ordered Hf0.5Zr0.5N (space group P-6m2, hexagonal), Se dopant on a N site (SeN), doped with 25% selenium / rSCAN / density of states within about 0.4 eV of the Fermi level 0.407 states/eV per atom
MnSe, slab cut parallel to the (001) plane, film thickness ~10 Å / DFT-LDA / magnetic moment 1.92 μB per atom
(110) rock-salt NbC surface (space group Fm-3m, cubic), film 12.6 angstroms in thickness / GGA-PBE / work function 3.90 eV; vs experimental value: NbC (Fm-3m): work function = 3.8 eV
(001) CuCo surface (space group P2/m, monoclinic), film 6.1 angstroms in thickness / GGA-PBE (remark: doubtful: it includes the strain energy of another functional's geometry) / surface energy 1.63 J/m²
ordered Cd0.5Zn0.5Se (space group P3m1, trigonal), Bi dopant on a Se site (BiSe) (next to 3 Cd and 1 Zn), 1 of 16 replaced / r²SCAN / lattice constant a 4.157 Å / lattice constant c 13.98 Å / mean distance from the doped site to its 4 nearest neighbours 2.748 Å / change in volume per atom 1.626 %
ordered In0.75Ga0.25Se, freestanding sheet / GGA-PBEsol / calculated widest gap near the Fermi level 1.652 eV / calculated gap between filled and empty levels 1.652 eV
ordered Ge0.125Si0.875 (space group Pm, monoclinic), P dopant on a Si site (PSi) (site 6 of 14), doped with 3.57% phosphorus / r²SCAN / calculated widest gap near the Fermi level 0.653 eV / calculated gap between filled and empty levels 0.000 eV
FeSi, slab cut parallel to the (001) plane, film thickness ~9 Å / GGA-PBEsol (remark: doubtful) / lattice constant a 4.402 Å / lattice constant b 4.402 Å / mean distance to the nearest neighbour 2.275 Å / height between the outermost atoms 7.344 Å
(11-20) ordered In0.5Ga0.5Sb surface (space group P3m1, trigonal), film 9.1 angstroms in thickness / PET-OMAD-S (machine-learned potential) / surface energy 0.39 J/m²
Al6NbTi (space group C2/m, monoclinic), neutral H interstitial (H_i), pure-element reservoirs, 24-atom supercell / r²SCAN / formation energy 0.21 eV
ordered Sn0.5Ge0.4Si0.1 (space group Cm, monoclinic), In dopant on a Sn site (InSn) (site 3 of 5), 1 of 15 replaced / GGA-PBEsol / lattice constant a 7.409 Å / lattice constant b 4.279 Å / lattice constant c 17.97 Å / mean distance from the doped site to its 4 nearest neighbours 2.748 Å / change in volume per atom -0.440 %
BaSi6N8 (space group Imm2, orthorhombic) / GGA-PBEsol / lattice constant a 7.936 Å / lattice constant b 9.364 Å / lattice constant c 4.838 Å; vs experimental value: a = 7.932, b = 9.344, c = 4.836 Å (powder X-ray diffraction, on the paper's own axes)
Sn2Ge2TeS5 (space group P21) / optB88-vdW / electron effective mass 0.94 electron masses
(010) PbSO3 surface (space group P2_1/m, monoclinic), film 5.4 angstroms in thickness / GGA-PBE / electron affinity 2.94 eV
V3Ga (space group Cmmm), (010) surface, 4.2 Å film / PW91 / calculated band gap 0.00 eV; vs experimental value: bulk V3Ga (β, Cr3Si type, Pm-3n): band gap = 0 eV (a metal, no gap)
rhombohedral Bi2Se3, freestanding sheet, layer number N = 1 / PBEsol+D3(BJ) / electron affinity 5.10 eV
TiAl2 (space group Cmmm), (010) surface, 12.1 Å film / WC / work function 4.29 eV
galena (PbS), (001) facet, film 8.9 angstroms in thickness / DFT-LDA / electron affinity 3.83 eV; vs experimental value: PbS (Fm-3m): electron affinity = 4.6 eV (300 K)
SnTiSrBaO6 (space group Pmmm, orthorhombic) / rigid-ion Morse (force field) / volume 13.1 Å³ per atom
CuPt-ordered In2AsSb (space group R3m), (11-20) surface, 8.9 Å film / SevenNet-0 (machine-learned potential) / surface energy 0.33 J/m²
NaK2SbS4 (space group I-42m, tetragonal) / r²SCAN / mean electronic relative permittivity 3.868 / long-wavelength refractive index (mean over directions) 1.967 / birefringence (extraordinary less ordinary index) 0.020
InGaAs2 (space group P3m1), neutral As vacancy (site 3 of 6), 48-atom cell / r²SCAN (remark: doubtful: the moment doesn't fit the electron count, so bands are partly filled on this k-mesh) / net spin moment of the cell 0.763 μB / largest spin moment on one atom 0.044 μB
VWTa2O8 (space group P2/m, monoclinic) / DFT-LDA / density of states within about 0.4 eV of the Fermi level 0.515 states/eV per atom / spin polarisation near the Fermi level 26.43 % / largest spin moment on one atom 1.163 μB
WS2, P dopant on a S site (PS) in a sheet, 1 of 24 replaced / GGA-PBE (remark: doubtful) / net spin moment of the cell 0.380 μB / largest spin moment on one atom 0.028 μB